Computed values

Formula; Space group; Case; Method; Remark; Result; measured
ScYAl2O6; P-3m1, no. 164; -; DFT (PBEsol); without LO-TO splitting; highest zone-center phonon frequency 813 cm⁻¹; -
GdCoAgB2; I-4m2; at 4 GPa; DFT (PBEsol); -; volume 12 Å³ per atom; -
geikielite (magnesium metatitanate); R-3, no. 148; +1% biaxial strain in the (0001) plane; PET-OMAD-S (machine-learned potential); -; volume 10 Å³ per atom; unstrained MgTiO3 (R-3): volume = 10.25 Å³/atom (diffraction)
ZrTa2C2Si; P-3m1, no. 164; -; MACE-MPA-0 (machine-learned potential); -; "shear modulus (Hill average) 76.68 GPa; Young's modulus (Hill average) 203.9 GPa; elastic constant C11 338.7 GPa; elastic constant C12 133.2 GPa; elastic constant C13 147.0 GPa; elastic constant C33 268.2 GPa"; -
MgNiCr4O8; F-43m, no. 216; -; rigid-ion Morse (force field); -; "longitudinal speed of sound in a polycrystal 7.787 km/s; transverse speed of sound in a polycrystal 3.942 km/s; elastic Debye temperature 600.4 K"; -
Ti3Ta3Al2C4; P3m1, no. 156; -0.5% biaxial strain in the (10-10) plane; MACE-MPA-0 (machine-learned potential); -; "energy relative to the unstrained cell 0.852 meV/atom; mean in-plane stress, positive in tension -2.148 GPa"; -
AlInCO; R3m, no. 160; at 20 GPa; r2SCAN meta-GGA; -; density of states within about 0.2 eV of the Fermi level 0.167 states/eV per atom; -
CrFeCo2N4; Cm, no. 8; -1% biaxial strain in the (001) plane; DFT (PBEsol); -; volume 9 Å³ per atom; -
ordered Sr0.5Ca0.5O; R-3m, no. 166; -; DFT (PBE); -; "elastic constant C33 180.4 GPa; elastic constant C44 62.30 GPa; Poisson's ratio (Hill average) 0.224; longitudinal speed of sound in a polycrystal 6.492 km/s; transverse speed of sound in a polycrystal 3.872 km/s; elastic Debye temperature 505.8 K"; -
VSSe; P-6m2, no. 187; -; DFT (PBE); -; computed band gap 0.0 eV; -
Ti3C2; R3m, no. 160; +1% biaxial strain in the (0001) plane; DFT (PBE); -; "lattice constant a 3.123 Å; lattice constant c 21.94 Å; density 4.505 g/cm³; mean distance to the nearest neighbour 2.106 Å; shortest distance from Ti to its first shell of neighbours 2.067 Å; longest distance from Ti to its first shell of neighbours 2.229 Å"; -
NbZn; P4/mmm, no. 123; -; DFT (PBEsol); -; "resistivity times mean free path, ρλ (mean over directions) 9.601 10⁻¹⁶ Ω m²; resistivity times mean free path, ρλ (in the basal plane) 7.552 10⁻¹⁶ Ω m²; resistivity times mean free path, ρλ (along c) 20.99 10⁻¹⁶ Ω m²; Poisson's ratio (Hill average) 0.310; longitudinal speed of sound in a polycrystal 5.489 km/s; transverse speed of sound in a polycrystal 2.882 km/s"; -
Au3PdCu4Sn4; Amm2, no. 38; -; r2SCAN meta-GGA; doubtful: it includes the strain energy of another functional's geometry; formation energy -0.1 eV per atom; -
GeSn7; P-43m; -; PET-OMAD-S (machine-learned potential); -; formation energy 0.0 eV per atom; -
Mg2CeCu9; P6_3/mmc, no. 194; -3% biaxial strain in the (11-20) plane, other dimensions held; r2SCAN meta-GGA; -; density of states within about 0.4 eV of the Fermi level 0.703 states/eV per atom; -
ordered Hf0.5Zr0.5O2; P-4m2, no. 115; -1.6% biaxial strain in the (001) plane; DFT (PBEsol); -; "lattice constant a 3.512 Å; lattice constant c 5.193 Å; density 8.652 g/cm³; mean distance to the nearest neighbour 2.051 Å; shortest distance from Zr to its first shell of neighbours 2.057 Å; longest distance from Zr to its first shell of neighbours 2.057 Å"; -
MoRe; Cmm2, no. 35; at 3 GPa; DFT (PBE); -; "longest distance from Mo to its first shell of neighbours 2.732 Å; change in volume -0.943 %"; -
Na3TaNb2O9; Amm2, no. 38; -; DFT (PBEsol); -; computed smallest direct gap 2.517 eV; -
TiZn2; P63/mmc; -1% uniaxial strain along [11-20]; DFT (PBE); -; net magnetic moment 0.4 μB per atom; -
R8 germanium; -; +1.6% biaxial strain in the (0001) plane; Tersoff (force field); -; volume 22 Å³ per atom; unstrained Ge (Fd-3m): volume = 22.64 Å³/atom (298 K, diffraction)
Zn2SnGeN4; Pc, no. 7; -; DFT (PBE); -; "shortest distance from N to its first shell of neighbours 1.881 Å; longest distance from N to its first shell of neighbours 2.126 Å"; -
ordered Hf0.6Zr0.4Se2; P-3m1, no. 164; -; r2SCAN+rVV10; -; formation energy -1.6 eV per atom; -
molybdenum disulphide; -; two-dimensional structure, on the lattice of MoSe2; PET-OMat-S (machine-learned potential); -; lowest optical phonon at the zone centre (negative if imaginary) 260.9 cm⁻¹; -
SnMgO2; P4/nmm; -; DFT-LDA; -; formation energy -1.8 eV per atom; -
Ba2ZrTiO6; P4/mmm; at 4 GPa; DFT (PBE); doubtful; hole mass (harmonic mean over directions) 1.303 m_e; -
SbBP2; P-4m2, no. 115; -; DFT (PBE); -; formation energy 0.2 eV per atom; -
Pb2FeNbO6; Pmm2, no. 25; -; PET-OMat-S (machine-learned potential); -; "shear modulus (Hill average) 23.87 GPa; Young's modulus (Hill average) 62.54 GPa; Poisson's ratio (Hill average) 0.310; longitudinal speed of sound in a polycrystal 3.393 km/s; transverse speed of sound in a polycrystal 1.780 km/s; elastic Debye temperature 242.9 K"; -
ordered Zr0.5Ti0.5N; P-6m2, no. 187; -; DFT (PBEsol); -; formation energy -1.8 eV per atom; -
Ti12Pb2TlSn; P-6m2, no. 187; -; DFT (PBE); doubtful: it includes the strain energy of another functional's geometry; formation energy -0.1 eV per atom; -
ordered GaTe0.5Se0.5; P3m1, no. 156; +0.8% biaxial strain in the (0001) plane; PET-OMat-S+D3(BJ) (machine-learned potential); -; "energy relative to the unstrained cell 1.020 meV/atom; mean in-plane stress, positive in tension 0.742 GPa"; -
W2PtNi; Pmmm, no. 47; +1.5% biaxial strain in the (001) plane; r2SCAN meta-GGA; -; lowest optical phonon at the zone centre (negative if imaginary) 72.40 cm⁻¹; -
CuGaF4; R-3m, no. 166; -; DFT-LDA; doubtful; density of states within about 0.2 eV of the Fermi level 0.323 states/eV per atom; -